{"compound": "orthorhombic CaPdPb4", "space_group": "Cmcm, #63", "method": "BEEF-vdW", "D(E) averaged from about 0.4 eV below to about 0.4 eV above EF [states/eV per atom]": 0.499}
{"compound": "tetragonal Mn2Cu9Sb", "space_group": "P4/mmm, #123", "system": "using the Mn2Ni9Sb cell parameters", "method": "N12", "D(E) averaged from about 0.4 eV below to about 0.4 eV above EF [states/eV per atom]": 0.633, "spin polarization near the Fermi level [%]": -51.46, "largest local spin magnetic moment μ_spin [Bohr magnetons]": 3.204}
{"compound": "cubic HfAl12", "space_group": "Fm-3m, #225", "method": "DFT-PBEsol", "D(E) averaged from about 0.4 eV below to about 0.4 eV above EF [states/eV per atom]": 0.416}
{"compound": "Sn4Si7C", "space_group": "P3m1", "method": "DFT (LDA)", "D(E) averaged from about 0.4 eV below to about 0.4 eV above EF [states/eV per atom]": 0.158}
{"compound": "orthorhombic Sc6Zn5In", "space_group": "Cmmm, #65", "system": "using the Sc6Zn5Al cell parameters", "method": "DFT (LDA)", "D(E) averaged from about 0.4 eV below to about 0.4 eV above EF [states/eV per atom]": 0.802}
{"compound": "Pt10NiPd", "space_group": "P2/m", "method": "hybrid DFT (HSE06)", "D(E) averaged from about 0.4 eV below to about 0.4 eV above EF [states/eV per atom]": 0.670, "spin polarization near the Fermi level [%]": -3.94, "largest local spin magnetic moment μ_spin [Bohr magnetons]": 1.537}
{"compound": "tetragonal FeRh2Ge", "space_group": "I4/mmm, #139", "system": "two-up, one-down spin sequence", "method": "DFT (LDA)", "D(E) averaged from about 0.4 eV below to about 0.4 eV above EF [states/eV per atom]": 1.060, "spin polarization near the Fermi level [%]": -11.18, "largest local spin magnetic moment μ_spin [Bohr magnetons]": 2.713, "energy difference E − E(ferromagnetic start) [meV per Fe atom]": 62.86}
{"compound": "Nb7C2N5", "space_group": "Immm", "system": "Immm order with 29% unlike pairs", "method": "DFT (r2SCAN)", "D(E) averaged from about 0.4 eV below to about 0.4 eV above EF [states/eV per atom]": 0.444, "energy relative to the Immm ordering with 48% unlike pairs [meV atom⁻¹]": 11.71}
{"compound": "Fe4CoNi15", "space_group": "P4/mmm", "system": "at 12 GPa", "method": "DFT (r2SCAN)", "D(E) averaged from about 0.4 eV below to about 0.4 eV above EF [states/eV per atom]": 0.708, "spin polarization near the Fermi level [%]": -60.64, "largest local spin magnetic moment μ_spin [Bohr magnetons]": 3.139}
{"compound": "tetragonal Ti2FeCu9", "space_group": "P4/mmm, #123", "method": "optPBE-vdW", "D(E) averaged from about 0.4 eV below to about 0.4 eV above EF [states/eV per atom]": 1.283, "spin polarization near the Fermi level [%]": -17.71, "largest local spin magnetic moment μ_spin [Bohr magnetons]": 2.549}
{"compound": "trigonal Sn2Pt3S5Se5", "space_group": "P3m1, #156", "system": "external pressure of 4 GPa", "method": "r2SCAN+D3(BJ)", "D(E) averaged from about 0.4 eV below to about 0.4 eV above EF [states/eV per atom]": 0.109}
{"compound": "tetragonal Mn3Fe7Co2Pd2", "space_group": "P4mm, #99", "system": "using the Mn3Fe7Pt2Pd2 cell parameters", "method": "DFT (r2SCAN)", "D(E) averaged from about 0.4 eV below to about 0.4 eV above EF [states/eV per atom]": 0.639, "spin polarization near the Fermi level [%]": -48.03, "largest local spin magnetic moment μ_spin [Bohr magnetons]": 3.465}
{"compound": "cubic NbMo15", "space_group": "Pm-3m, #221", "method": "r2SCAN+SOC", "D(E) averaged from about 0.4 eV below to about 0.4 eV above EF [states/eV per atom]": 0.562}
{"compound": "tetragonal Ba4Rh2AgAuN2", "space_group": "I4/mmm, #139", "method": "optB88-vdW", "D(E) averaged from about 0.4 eV below to about 0.4 eV above EF [states/eV per atom]": 0.424}
{"compound": "Ti5Te8", "space_group": "C2/m", "method": "AM05", "D(E) averaged from about 0.4 eV below to about 0.4 eV above EF [states/eV per atom]": 0.749}
{"compound": "monoclinic Sc6SnGeTe4", "space_group": "C2/m, #12", "method": "AM05", "D(E) averaged from about 0.4 eV below to about 0.4 eV above EF [states/eV per atom]": 0.491}
{"compound": "monoclinic Ni3PdPt4Sn4", "space_group": "Cm, #8", "method": "DFT (r2SCAN)", "D(E) averaged from about 0.4 eV below to about 0.4 eV above EF [states/eV per atom]": 0.439}
{"compound": "monoclinic Ti8MnWCo2", "space_group": "C2/m, #12", "system": "sheared by +3% between the [100] and [010] axes", "method": "hybrid DFT (HSE06)", "D(E) averaged from about 0.4 eV below to about 0.4 eV above EF [states/eV per atom]": 0.812}
{"compound": "Mn2AlB2 MAB phase", "space_group": "Cmmm", "system": "spins parallel", "method": "HSE03", "D(E) averaged from about 0.4 eV below to about 0.4 eV above EF [states/eV per atom]": 0.147, "spin polarization near the Fermi level [%]": 55.02, "largest local spin magnetic moment μ_spin [Bohr magnetons]": 0.598, "lab value": "Mn2AlB2 (Cmmm): ordered moment = 0.71 μB (for Mn, 1.6 K, neutron powder diffraction)"}
{"compound": "monoclinic MoAu5", "space_group": "P2/m, #10", "method": "HISS", "D(E) averaged from about 0.4 eV below to about 0.4 eV above EF [states/eV per atom]": 0.282, "largest local spin magnetic moment μ_spin [Bohr magnetons]": 2.994}
{"compound": "FeBi2O6", "space_group": "Pnnm", "system": "at 5 GPa", "method": "DFT-PBEsol", "D(E) averaged from about 0.4 eV below to about 0.4 eV above EF [states/eV per atom]": 0.353, "spin polarization near the Fermi level [%]": -25.16, "largest local spin magnetic moment μ_spin [Bohr magnetons]": 1.583}
{"compound": "rhombohedral WHf3S4Se4", "space_group": "R3m, #160", "method": "DFT-PBEsol", "D(E) averaged from about 0.4 eV below to about 0.4 eV above EF [states/eV per atom]": 0.364}
{"compound": "rhombohedral Sc3Ag3VS8", "space_group": "R-3m, #166", "system": "using the Sc3Ag3VSe8 cell parameters", "method": "HISS", "D(E) averaged from about 0.4 eV below to about 0.4 eV above EF [states/eV per atom]": 0.304, "spin polarization near the Fermi level [%]": 48.77, "largest local spin magnetic moment μ_spin [Bohr magnetons]": 1.968}
{"compound": "Sc3Co2Zn", "space_group": "P4/mmm", "system": "no spin", "method": "DFT-PBEsol", "D(E) averaged from about 0.4 eV below to about 0.4 eV above EF [states/eV per atom]": 0.638, "energy difference ΔE relative to the calculation started from ferromagnetic (FM) order [meV per Co atom]": 5.20}
{"compound": "tetragonal Ni9GeSb2", "space_group": "P4/mmm, #123", "system": "-3% [001] uniaxial strain", "method": "MVS", "D(E) averaged from about 0.4 eV below to about 0.4 eV above EF [states/eV per atom]": 0.647}
{"compound": "LuSc5Se4Te4", "space_group": "P-1", "method": "DFT-PBEsol", "D(E) averaged from about 0.4 eV below to about 0.4 eV above EF [states/eV per atom]": 0.413}
{"compound": "Pd2Sb", "space_group": "Cmc21", "method": "hybrid DFT (HSE06)", "D(E) averaged from about 0.4 eV below to about 0.4 eV above EF [states/eV per atom]": 0.214}
{"compound": "hexagonal Ni3GeTe2", "space_group": "P63/mmc, #194", "method": "hybrid DFT (HSE06)", "D(E) averaged from about 0.4 eV below to about 0.4 eV above EF [states/eV per atom]": 0.376}
{"compound": "tetragonal TiFe4Al8", "space_group": "I4/mmm, #139", "system": "external pressure of 5 GPa", "method": "WC", "D(E) averaged from about 0.4 eV below to about 0.4 eV above EF [states/eV per atom]": 0.585, "spin polarization near the Fermi level [%]": -13.05, "largest local spin magnetic moment μ_spin [Bohr magnetons]": 1.232}
{"compound": "monoclinic RbMnSe2", "space_group": "C2/c, #15", "method": "DFT (r2SCAN)", "D(E) averaged from about 0.4 eV below to about 0.4 eV above EF [states/eV per atom]": 0.504, "largest local spin magnetic moment μ_spin [Bohr magnetons]": 3.360}
{"compound": "monoclinic HfTiVTa2C5", "space_group": "Pm, #6", "system": "+0.8% isotropic strain within the (001) plane", "method": "DFT-PBEsol", "D(E) averaged from about 0.4 eV below to about 0.4 eV above EF [states/eV per atom]": 0.328, "ΔE vs. the undeformed cell [meV atom⁻¹]": 2.452, "half-trace of the in-plane stress tensor (compression negative) [GPa]": 4.554}
{"compound": "monoclinic Zr4HfAlN6", "space_group": "C2/m, #12", "system": "+1% isotropic strain within the (001) plane", "method": "DFT (r2SCAN)", "D(E) averaged from about 0.4 eV below to about 0.4 eV above EF [states/eV per atom]": 0.255, "ΔE vs. the undeformed cell [meV atom⁻¹]": 2.948, "half-trace of the in-plane stress tensor (compression negative) [GPa]": 3.654}